Simulation summary

We ran PBE+D3 on orthorhombic dysprosium orthoferrite and found that its volume is 11.2 Å³/atom. As measured, it has a volume of 11.31 Å³/atom (293 K, diffraction).
We ran PBE+D3 on SrGeO3 [Pm-3m] and found that its volume is 11.2 Å³/atom. When SrGeO3 (C2/c) is measured, the volume is 15.91 Å³/atom (293 K, diffraction).
We ran RPBE on full-Heusler Ru₂VGe and found that its volume is 13.9 Å³/atom.
We ran optB86b-vdW on szomolnokite (FeSO₄·H₂O) [C2/c] and found that its volume is 10.1 Å³/atom. As measured, it has a volume of 10.12 Å³/atom (193 K, diffraction).
When Ag2MoI4O14 [C2/c] is calculated with optB86b-vdW, the volume is 14.4 Å³/atom. In the lab, it shows a volume of 14.80 Å³/atom (293 K, diffraction).
We ran HSEsol on TiOBr (titanium oxybromide) [Pmmn] and found that its volume is 19.1 Å³/atom. As measured, it has a volume of 18.77 Å³/atom (diffraction).
When gillespite (BaFeSi₄O₁₀) is calculated with PBE+D3 (remark: D3 may have made this false), the volume is 14.5 Å³/atom. In the lab, BaFeSi4O10 (P4/ncc) shows a volume of 14.19 Å³/atom (diffraction).
We ran r2SCAN on beta-uranium trioxide and found that its volume is 15.4 Å³/atom. Experiment gives UO3 (Pm-3m) a volume of 17.82 Å³/atom (diffraction).
When tetragonal LaOCl [P4/nmm] is calculated with rVV10, the volume is 19.9 Å³/atom. In the lab, LaOCl (P4/nmm) shows a volume of 19.47 Å³/atom (293 K, diffraction).
We ran PET-OMat (a learned potential that was trained on PBE), at its own relaxed structure and not DFT's on hexagonal phosphorus pentoxide and found that its volume is 16.4 Å³/atom. In experiments on it, the volume is 14.48 Å³/atom (diffraction).
When RbSn₂Br₅ [I4/mcm] is calculated with vdW-DF3-opt2, the volume is 31.2 Å³/atom.
When D03 trimanganese silicide is calculated with PBEsol, the volume is 10.7 Å³/atom. Experimentally, it has a volume of 11.71 Å³/atom (diffraction).